DFT results

orthorhombic Ag$_3$GeS$_4$ (space group Pmn2$_1$) was studied in r2SCAN+D3(BJ)-ATM, where its DOS near E$_F$ (about ±0.4 eV) equals 0.594 states/eV per atom. $\mathrm{v_{Ag}}$ (q = 0) in orthorhombic Rh$_2$AgZn$_3$ (space group Cmmm) (24-atom simulation cell) was studied in LDA, where its DOS near E$_F$ (about ±0.4 eV) equals 0.286 states/eV per atom. Within PBEsol, trigonal U$_2$N$_2$S (space group P$\bar{3}$m1) is found to have a DOS near E$_F$ (about ±0.4 eV) of 1.733 states/eV per atom, a spin polarization near the Fermi level of 41.22 % and a maximum site-projected spin moment of 0.872 μ_B. Experiment gives it an ordered moment of 1.4 μB (for U, at 4 K, by neutron diffraction). Within PBEsol, tetragonal Ti$_3$Al (space group I4/mmm) is found to have a DOS near E$_F$ (about ±0.4 eV) of 1.083 states/eV per atom. Within TM, $\mathrm{Br_{O}}$ (2-fold site) in trigonal Ba$_5$V$_5$O$_{14}$ (space group P$\bar{3}$m1) (substituted fraction x = 1/14) (remark: doubtful) is found to have a DOS near E$_F$ (about ±0.4 eV) of 0.380 states/eV per atom, a spin polarization near the Fermi level of 23.01 %, a total spin moment m$_s$ of the cell of 3.239 μ_B and a maximum site-projected spin moment of 1.989 μ_B. Within OFR2, Ir substituting for Ru in TiRuNiAl (space group Pmmm) (1 in 8) is found to have a DOS near E$_F$ (about ±0.4 eV) of 0.694 states/eV per atom. Within SG4, $\mathrm{W_{Ta}}$ (next to 8 Ta) in orthorhombic Ta$_8$Pt (space group Fmmm) (substituted fraction x = 1/32) is found to have a DOS near E$_F$ (about ±0.4 eV) of 0.871 states/eV per atom. A neutral C vacancy (site 5 of 5) in Nb3WVC5 (space group R3m) (40-atom cell) was studied in HSE06, where its DOS near E$_F$ (about ±0.4 eV) equals 0.347 states/eV per atom. rhombohedral Ba$_3$SrPt$_3$ (space group R$\bar{3}$) was studied in PBEsol, where its DOS near E$_F$ (about ±0.4 eV) equals 0.484 states/eV per atom, its G$_H$ equals 14.68 GPa, its aggregate Young's modulus Y (VRH) equals 38.67 GPa, its elastic stiffness c11 equals 52.43 GPa, its elastic stiffness c12 equals 20.52 GPa and its elastic stiffness c13 equals 28.19 GPa. $\mathrm{v_{La}}$ (q = 0) in orthorhombic La$_2$Ni$_2$Zn (space group Immm) (30-atom simulation cell) was studied in r2SCAN+rVV10+SOC, where its DOS near E$_F$ (about ±0.4 eV) equals 0.738 states/eV per atom. Within HSE06, $\mathrm{Zr_{Mo}}$ in beta-MoB$_2$ (substituted fraction x = 1/8) is found to have a DOS near E$_F$ (about ±0.4 eV) of 0.221 states/eV per atom. BaPdLiZn (space group R3m) was studied in r2SCAN+D3(BJ)-ATM, where its DOS near E$_F$ (about ±0.4 eV) equals 0.542 states/eV per atom.